Calculated properties

## AlGa₅Sb₆ (C222)
r²SCAN results
lattice constant a: 6.142 Å
lattice constant b: 18.41 Å
lattice constant c: 6.142 Å
density: 5.290 g/cm³
mean distance to the nearest neighbour: 2.657 Å

## Al₂PdY (Cmcm)
SevenNet-l3i5 (machine-learned potential) results
formation energy: -0.82 eV/atom

## CMo₂Si₂ (P6₃/mmc)
r²SCAN results
density: 6.199 g/cm³
mean distance to the nearest neighbour: 2.203 Å
lattice constant a: 3.122 Å
lattice constant c: 16.50 Å
mean distance from the Si site to its 10 nearest neighbours: 2.875 Å

## Hf₄NO (Cmmm)
r²SCAN results
density of states within about 0.2 eV of the Fermi level: 0.369 states/eV per atom
Drude plasma energy (mean over directions): 3.735 eV
resistivity times mean free path, ρλ (mean over directions): 17.73 10⁻¹⁶ Ω m²

## AlB₄N₄P (R3m), [112̄0]–[11̄00] shear strain: +2.4%
GGA-PBEsol results
calculated band gap: 0.00 eV

## AuGaMg₂Se₄ (I4̄2m), under 2 GPa pressure
r²SCAN results
calculated band gap: 1.48 eV

## S₄SnTi (P3m1)
r²SCAN+D3(BJ) results
calculated band gap: 0.71 eV

## SrCuNiP2 (I-4m2)
HSE12s+SOC results
volume: 15.7 Å³/atom

## C54-Si₂Ti
r²SCAN results
lattice constant a: 4.781 Å
lattice constant b: 8.232 Å
lattice constant c: 8.516 Å
density: 4.123 g/cm³
mean distance to the nearest neighbour: 2.528 Å
shortest distance from Ti to its first shell of neighbours: 2.545 Å
experimental value: a = 4.8, b = 8.27, c = 8.55 Å (quoted from Rosenkranz and Frommeyer, on the paper's own axes), density = 4.07 g/cm³

## BaF₆KLa (P6̄), in the unit cell of KLaPbF₆
PET-MAD-S 1.6 (machine-learned potential) results
remark: without LO-TO splitting
highest zone-center phonon frequency: 415 cm-1

## BaAl2PtSi (I4mm)
PET-OMAD-S (machine-learned potential) results
elastic constant C44: 48.30 GPa
Poisson's ratio (Hill average): 0.283
longitudinal speed of sound in a polycrystal: 4.427 km/s
transverse speed of sound in a polycrystal: 2.437 km/s
elastic Debye temperature: 294.8 K

## AuLaSe₂ (Pnnm)
GGA-PBEsol results
mean electron effective mass: 0.33 m_e

## AlH₃Rb₃Sb₃Sc₂ (R3)
r²SCAN results
lattice constant a: 8.093 Å
lattice constant c: 18.98 Å
density: 3.432 g/cm³
mean distance to the nearest neighbour: 2.296 Å

## MgZnCdBeSe4 (I-4)
GGA-PBEsol results
hole mass (harmonic mean over directions): 0.423 m_e
shear modulus (Hill average): 24.23 GPa
Young's modulus (Hill average): 64.03 GPa
elastic constant C11: 82.61 GPa
elastic constant C12: 49.85 GPa

## La₂MgO₆Si (R3̄)
LDA+U results
mean electron effective mass: 0.88 m_e

## MgWN2 (P63mc)
r²SCAN results
remark: without LO-TO splitting
highest zone-center phonon frequency: 882 cm-1

## Ir₃Pt (P4/mmm)
GGA-PBEsol results
volume: 14.3 Å³/atom

## Ba2Mg2O2SeTe (P3m1)
optB88-vdW results
calculated smallest direct gap: 2.122 eV

## CaMg₅Se₆ (Cm)
GGA-PBEsol results
calculated band gap: 2.55 eV

## O₄ScTa (C2/c)
GGA-PBEsol results
volume: 10.9 Å³/atom

## Co₆Sc₃TiZr₂ (Cmmm), under biaxial strain of +1.2% in the (001) plane
r²SCAN results
remark: doubtful
volume: 15.8 Å³/atom

## GaTi (Cmcm)
RPA@r²SCAN results
energy relative to the P4/mmm structure: 26.87 meV/atom

## AlAs₃Ga₃P (P3m1), under biaxial strain of +2% in the (0001) plane
GGA-PBEsol results
energy relative to the unstrained cell: 9.034 meV/atom
mean in-plane stress, positive in tension: 3.172 GPa

## AuBr₂Cl₂K₂ (Cmmm)
MS-PBEl results
energy of mixing from K2AuBr4 and K2AuCl4 in the P4/mmm structure: 1.084 meV/atom